First-principles data

Compound  Space group  lab value  Method  Result
orthorhombic Fe2TiO4  Imma  -  PBE  G_iso 42.3 GPa; E_iso 117 GPa; isotropic transverse contraction ratio 0.379
monoclinic ZrO2  P21/c  shear modulus 97 GPa (monoclinic, polycrystal, extrapolated to zero porosity), Young's modulus 240 GPa (monoclinic, ceramic), Poisson's ratio 0.3 (monoclinic, ceramic)  r2SCAN+rVV10  G_iso 93.3 GPa; E_iso 237 GPa; isotropic transverse contraction ratio 0.268; C11 305 GPa; C12 172 GPa; C13 73.8 GPa
rock-salt SrSe  -  -  PBE0  G_iso 29.2 GPa; E_iso 71.9 GPa; isotropic transverse contraction ratio 0.229; C11 101 GPa; C12 16.0 GPa; C13 16.0 GPa
NaMnF3  Pnma  -  B3LYP  G_iso 27.9 GPa; E_iso 73.0 GPa; isotropic transverse contraction ratio 0.307; C11 116 GPa; C12 41.3 GPa; C13 49.8 GPa
hexagonal Ta4AlC3  P63/mmc  shear modulus 132 GPa (β, 413 MAX phase), Young's modulus 324 GPa, Poisson's ratio 0.23 (β)  revPBE  G_iso 145 GPa; E_iso 360 GPa; isotropic transverse contraction ratio 0.240; C11 444 GPa; C12 126 GPa; C13 134 GPa
rock-salt LaTe  Fm-3m  -  r2SCAN0  G_iso 22.6 GPa; E_iso 60.4 GPa; isotropic transverse contraction ratio 0.338; C11 153 GPa; C12 16.5 GPa; C13 16.5 GPa
hexagonal Mn3Sn  P63/mmc  C13 18.1 GPa (hexagonal kagome, antiferromagnetic, single crystal, 300 K, resonant ultrasound spectroscopy)  LDA  G_iso 60.9 GPa; E_iso 165 GPa; isotropic transverse contraction ratio 0.355; C11 306 GPa; C12 136 GPa; C13 116 GPa
beta-GaS  P63/mmc  C11 157 GPa (β, single crystal, Brillouin scattering), C12 35.7 GPa (single crystal), C13 15 GPa (295 K, ultrasound)  vdW-DF3-opt2  G_iso 22.3 GPa; E_iso 55.3 GPa; isotropic transverse contraction ratio 0.239; C11 111 GPa; C12 28.8 GPa; C13 10.7 GPa
zinc-blende AlP  F-43m  -  rev-vdW-DF2  G_iso 47.1 GPa; E_iso 119 GPa; isotropic transverse contraction ratio 0.264; C11 126 GPa; C12 63.1 GPa; C13 63.1 GPa
TiBe12  I4/mmm  shear modulus 127 GPa (ceramic, ultrasonic velocity), Young's modulus 294.9 GPa (polycrystal, nanoindentation), Poisson's ratio 0.099 (D2b)  PBEsol  G_iso 138 GPa; E_iso 305 GPa; isotropic transverse contraction ratio 0.105; C11 361 GPa; C12 -2.0 GPa; C13 35.5 GPa
hcp Cd  -  shear modulus 24.52 GPa (hcp (A3)), Young's modulus 55 GPa (hcp, average), Poisson's ratio 0.3 (hexagonal, polycrystal), C11 121 GPa (hexagonal, single crystal, 293 K, isothermal), C12 39.5 GPa (hcp, single crystal, 300 K, adiabatic), C13 38.3 GPa (hcp, single crystal, 298 K)  rev-vdW-DF2  G_iso 16.4 GPa; E_iso 44.1 GPa; isotropic transverse contraction ratio 0.347; C11 93.0 GPa; C12 50.9 GPa; C13 33.7 GPa
rock-salt RbI  Fm-3m  shear modulus 5.03 GPa (NaCl structure, polycrystal, 298 K, Voigt-Reuss-Hill average of single-crystal constants, from single-crystal elastic constants), Young's modulus 13.04 GPa (NaCl structure, polycrystal, 298 K, Voigt-Reuss-Hill average of single-crystal constants, from single-crystal elastic constants), Poisson's ratio 0.304 (rock salt, 295 K, Hill average of measured single-crystal constants, ultrasonic pulse), C11 25.75 GPa, C12 3.4 GPa  PBE0  G_iso 5.09 GPa; E_iso 13.0 GPa; isotropic transverse contraction ratio 0.279; C11 23.2 GPa; C12 3.1 GPa; C13 3.1 GPa
orthorhombic CaZrO3  -  Young's modulus 180 GPa (ceramic)  RPBE  G_iso 83.7 GPa; E_iso 209 GPa; isotropic transverse contraction ratio 0.250; C11 266 GPa; C12 77.2 GPa; C13 96.0 GPa
sphalerite-type CdTe  -  shear modulus 14.2 GPa, Young's modulus 37.3 GPa, Poisson's ratio 0.4, C11 53.3 GPa (single crystal, 293 K, ultrasonic), C12 36.8 GPa (298 K)  revPBE  G_iso 13.1 GPa; E_iso 34.4 GPa; isotropic transverse contraction ratio 0.318; C11 42.3 GPa; C12 26.0 GPa; C13 26.0 GPa
mullite-type Bi2Ga4O9  -  -  rVV10  G_iso 48.8 GPa; E_iso 124 GPa; isotropic transverse contraction ratio 0.270; C11 118 GPa; C12 68.3 GPa; C13 53.6 GPa
Cu3SbSe4  I-42m  shear modulus 19 GPa (298 K), Young's modulus 53 GPa (298 K), Poisson's ratio 0.3 (polycrystal, 96.6% dense, 295 K, from measured sound velocities)  PBE0  G_iso 26.0 GPa; E_iso 68.2 GPa; isotropic transverse contraction ratio 0.310; C11 80.5 GPa; C12 49.3 GPa; C13 49.4 GPa